Calculated properties

DFT (r2SCAN) gives TiWV2O8 (P2) (2 + 2 superlattice) a mean distance from Ti to its 6 nearest neighbours of 1.976 Å and a mean distance from W to its 6 nearest neighbours of 1.939 Å. SevenNet-l3i5+D3(BJ) (machine-learned potential) gives ScGaIn₂O₆ (P-3m1) ((2+2) SL) a volume of 12.4 Å³ per atom. DFT (PBEsol) gives In₂MnAlO₆ (P-6m2) ((1+1) SL) a net magnetic moment of 0.37 μB per atom. DFT (r2SCAN) gives Sn2SiGe (P2/c) (2 + 2 superlattice) a density of 4.993 g/cm³, a mean distance to the nearest neighbour of 2.573 Å, a lattice constant a of 7.532 Å, a lattice constant b of 8.544 Å, a lattice constant c of 7.399 Å and a β of the conventional cell of 109.2 °. DFT (PBE) predicts that Ni₂BC (Pbcm) ((2+2) SL) (remark: doubtful: it includes the strain energy of another functional's geometry) has a formation energy of 0.23 eV per atom. DFT (PBEsol) predicts that MgZnSi₂N₄ (P3m1) ((1+1) SL) has a volume of 10.7 Å³ per atom. MACE-MPA-0 (machine-learned potential) gives Zr₄C₂SeS (P-6m2) ((1+1) SL) a volume of 16.1 Å³ per atom. HSE06@PBE gives LaYLuAlO₆ (R3) ((2+2) SL) a calculated band gap of 5.82 eV. GFN1-xTB (tight binding) gives ordered Ga₀.₅Al₀.₅As (Pmc2₁) a volume of 22.8 Å³ per atom. Measurements on ThSn3 (Pm-3m) find a volume of 26.31 Å³/atom (diffraction). DFT (r2SCAN) predicts that AuCu3-type ThSn₃ has a volume of 26.7 Å³ per atom. MACE-MPA-0 (machine-learned potential) predicts that CrNi₃ (Pmmn) (remark: not the ground state) has a formation energy of -0.01 eV per atom. HSEsol gives an atomically thin sheet of SbGaSe₂S (180°-twisted bilayer, Se-on-Sb stacking) a calculated smallest direct gap of 1.381 eV.